Simulation summary

According to GGA-PBEsol, tetragonal NiSr<sub>2</sub>TeO<sub>6</sub> [I4/m] (remark: not the ground state) has a net spin moment of 0.2 μB per atom. At the WC level, hexagonal diiron silicide [P-62m] (under 6 GPa) shows a net spin moment of 1.1 μB per atom. According to LDA, CeIrSn3 [I4mm] has a net spin moment of 0.2 μB per atom. According to RS-DDH, MnC18N5H16O4 [P-1] has a net spin moment of 0.1 μB per atom. At the LDA level, MnGe4Se5 [I4] (remark: not the ground state) shows a net spin moment of 0.5 μB per atom. Experiment gives GaFeCo2 (Fm-3m) a saturation moment per atom of 1.292 μB. According to r²SCAN, Heusler GaFeCo<sub>2</sub> has a net spin moment of 1.3 μB per atom. At the r²SCAN level, orthorhombic Co<sub>5</sub>Ru [Cmmm] shows a net spin moment of 1.7 μB per atom. At the LDA (VWN) level, cubic GaV<sub>3</sub>C [Pm-3m] (at the lattice parameters of Ti<sub>3</sub>GaC) shows a net spin moment of 0.2 μB per atom.